RuInSr$_2$O$_6$ (space group Fm$\bar{3}$m, cubic) by DFT-r2SCAN => cell volume per atom 13.2 Å^3/atom
AuPbLiS$_2$ (space group P2/c, monoclinic) by DFT-r2SCAN => cell volume per atom 22.5 Å^3/atom
gallium niobate (GaNbO$_4$) (space group I$\bar{4}$, tetragonal) by r2SCAN+rVV10 => cell volume per atom 23.4 Å^3/atom; vs observed: GaNbO4 (C2): volume = 12.59 Å³/atom (diffraction)
Na$_3$Au(S$_2$O$_3$)$_2$·2H$_2$O (space group P2$_1$/c, monoclinic) by DFT-r2SCAN => cell volume per atom 13.8 Å^3/atom
PtTlLiO$_4$ (space group Imma, orthorhombic) by DFT-r2SCAN => cell volume per atom 13.5 Å^3/atom
C$_{20}$H$_{20}$N$_2$O$_6$ (space group P$\bar{1}$, triclinic) by r2SCAN+rVV10 => cell volume per atom 8.6 Å^3/atom; vs observed: volume = 9.17 Å³/atom (150 K, diffraction)
Cs3PrAc2Te6 (space group C2/m) by r2SCAN+rVV10 => cell volume per atom 44.3 Å^3/atom
ZnCuSrF$_6$ (space group C2, monoclinic) by DFT-r2SCAN => cell volume per atom 13.7 Å^3/atom